Compound, Space group, System, Functional, Remark, Result, experiment
ordered Hg₀.₂₅Zn₀.₇₅Se, Pmn2₁, conduction-band electrons, HSE06 + spin-orbit coupling, -, Seebeck coefficient at 600 K (doping 1e+18 per cm³) -313 μV/K; Seebeck coefficient at 600 K (doping 1e+19 per cm³) -138 μV/K; Seebeck coefficient at 600 K (doping 1e+20 per cm³) -42 μV/K, -
cubic Sc₂O₃, Ia3̄, at 300 K, r²SCAN, -, cubic forces at classical thermal displacements percent of harmonic 13; four phonon percent of heat carrying phonons scattering 2; tunnelling percent of conductivity 8, -
CrLaO₃, R3̄c, at 300 K, r2SCAN+U, -, frequency below which heat is carried in 100 nm grains (50%) 148 cm-1; frequency below which heat is carried in 100 nm grains (90%) 373 cm-1, -
La2B8O15, P2/c, -, r²SCAN, -, isochoric specific heat at 298 K 0.536 J/(g K), -
ReTi₂B₂, P4/mbm, conduction-band electrons, HSE06 + spin-orbit coupling, -, Seebeck coefficient at 600 K (doping 1e+18 per cm³) 12 μV/K; Seebeck coefficient at 600 K (doping 1e+19 per cm³) 12 μV/K; Seebeck coefficient at 600 K (doping 1e+20 per cm³) 12 μV/K; Seebeck coefficient at 600 K (doping 1e+21 per cm³) 10 μV/K, -
InGaSb2, I-42d, -, HSE06 + spin-orbit coupling, -, "undoped conductivity over relaxation time (a, 300 K) 0.00045 ×10¹⁸ per Ω m s; undoped conductivity over relaxation time (a, 600 K) 0.051 ×10¹⁸ per Ω m s; undoped conductivity over relaxation time (a, 900 K) 0.30 ×10¹⁸ per Ω m s; undoped conductivity over relaxation time (c, 300 K) 0.00045 ×10¹⁸ per Ω m s; undoped conductivity over relaxation time (c, 600 K) 0.052 ×10¹⁸ per Ω m s; undoped conductivity over relaxation time (c, 900 K) 0.29 ×10¹⁸ per Ω m s", -
NbTiLaO₆, C2, conduction-band electrons, HSE06 + spin-orbit coupling, -, highest power factor over relaxation time (300 K) 9.1 ×10¹⁰ W/(m K² s); highest power factor over relaxation time (600 K) 13 ×10¹⁰ W/(m K² s); highest power factor over relaxation time (900 K) 14 ×10¹⁰ W/(m K² s), -
CuNaC₂, P4/mmm, -, r²SCAN, -, mean phonon frequency (Na) 146 cm-1; mean phonon frequency (Cu) 159 cm-1; mean phonon frequency (C) 647 cm-1, -
Ba2GeSe4, P21/m, -, r²SCAN, -, mean static permittivity 15.4; mean polar phonon 15 meV; mean phonon 15 meV, -
NbCuF₆, R3̄, -, r²SCAN, -, mean longitudinal polar phonon 38 meV, -
I₂O₅, P2₁/c, -, r²SCAN, without LO-TO splitting, highest zone-center phonon frequency 845 cm-1, highest zone-centre phonon = 834 cm⁻¹ (Raman spectroscopy)
LaCaAsSe, R3m, -, r2SCAN+rVV10, -, highest phonon frequency 249 cm-1; highest longitudinal phonon frequency at gamma 248 cm-1; mean phonon frequency 137 cm-1; Debye temperature of the mean phonon frequency 263 K; widest phonon gap 0 cm-1; zero point energy 25.5 meV/atom, -
Rb2SnSbH, P21/m, -, r2SCAN+rVV10, -, vibrational free energy (50 K) 42 meV/atom; vibrational free energy (100 K) 33 meV/atom; vibrational free energy (200 K) 4 meV/atom; vibrational free energy (298 K) -35 meV/atom; vibrational free energy (600 K) -196 meV/atom; vibrational free energy (1000 K) -465 meV/atom, -
C₄H₄CuN₄O₆, Pmna, -, r2SCAN+rVV10, -, mean on site force constant (Cu) 229 N/m; mean on site force constant (C) 831 N/m; mean on site force constant (O) 376 N/m; mean on site force constant (N) 799 N/m; mean on site force constant (H) 234 N/m, -
In4AsP3, P-43m, -, r²SCAN, -, Frohlich mass (hole) 0.44 m_e; Frohlich mass (electron) 0.062 m_e, -
Sm₃Sb₅O₁₂, I4̄3m, -, r²SCAN, -, highest polar longitudinal frequency 696 cm-1, -